First-principles data

With r²SCAN, we obtain for CaTi2N3 (Immm) a formation energy of -1.7 eV atom⁻¹. With HSE, we obtain for RbKAuP (rubidium potassium gold phosphide) (P21/m, #11) a calculated band gap Eg of 1.5 eV. Calculations on Mg3BN3 (P4/mmm, #123) ([110], [001] shear strain component = +3.6%) with r²SCAN yield a ⟨dNN⟩ of 1.750 Å, a distance from nitrogen to the closest atom in its first coordination shell of 1.341 Å and a first-shell N bond distance (max.) of 2.176 Å. Calculations on Sr2Ga2Al2TeS7 (Cm) (-1.2% uniaxial strain along [100]) with r²SCAN0 yield a calculated minimum direct energy gap of 4.720 eV. Calculations on Ca2HgO3 (calcium mercury oxide) (R-3m, #166) with PET-OMat-S+D3(BJ) (machine-learned potential) (remark: without LO-TO splitting) yield a maximum zone-center phonon frequency (no LO-TO splitting) of 672 cm⁻¹. With GGA-PBEsol, we obtain for Mg3ZnTe4 (magnesium zinc telluride) (R-3m, #166) (remark: without LO-TO splitting) a maximum zone-center phonon frequency (no LO-TO splitting) of 274 cm⁻¹. With BEEF-vdW, we obtain for corundum-type V2O3 (R-3c, #167) an average volume per atom of 10 A^3/atom. As measured, it has a volume of 9.91 Å³/atom (diffraction). With MS2, we obtain for CaPt6B2 (calcium platinum boride) (P6/mmm, #191) (remark: doubtful: it includes the strain energy of another functional's geometry) a formation energy of -0.5 eV atom⁻¹.